Compound & Space group & Functional & Volume [Å³/atom] & lab value \\
\hline
cadmium gallium selenide & Aem2 & DFT-PBE & 27.1 & CdGa2Se4 (I-4): volume 25.28 Å³/atom (diffraction) \\
wurtzite GaAs & P63mc & CHGNet 0.3.0 (machine-learned potential) & 24.0 & GaAs (F-43m): volume 22.59 Å³/atom (diffraction) \\